Calculated properties

1. Ni2CuIn2 (space group P-3m1), -1.5% biaxial strain in the (0001) plane: MACE-MPA-0 (machine-learned potential) cell volume per atom 16.1 Å^3/atom
2. hexagonal intermetallic Cu3Al (space group P6_3/mmc), biaxially strained by -1.5% in the (10-10) plane: DFT-r2SCAN cell volume per atom 11.9 Å^3/atom
3. tetragonal tin(IV) oxide (space group I4/m): PET-OMAD-S (machine-learned potential) cell volume per atom 15.2 Å^3/atom; vs measured: SnO2 (P42/mnm): volume = 11.92 Å³/atom (diffraction)
4. tetragonal rubidium sodium silver oxide RbNa2AgO2 (space group I4/mmm): MACE-MPA-0 (machine-learned potential) cell volume per atom 19.0 Å^3/atom
5. PbMoO4 (space group I41/a), at 16 GPa: PET-OMat-S (machine-learned potential) cell volume per atom 13.1 Å^3/atom; vs measured: PbMoO4 (I41/a) at ambient pressure: volume = 14.90 Å³/atom (diffraction)
6. tetragonal vanadium ruthenium zinc silicide V2Ru4ZnSi (space group P4/nmm), biaxially strained by +1.5% in the (100) plane: DFT-PBEsol cell volume per atom 13.0 Å^3/atom
7. FeCo2Ni (space group I-4m2), -1.6% biaxial strain in the (001) plane: DFT-PBEsol cell volume per atom 10.4 Å^3/atom
8. SrGe2I6 (space group C2/m), -2% biaxial strain in the (001) plane: DFT (LDA) cell volume per atom 35.8 Å^3/atom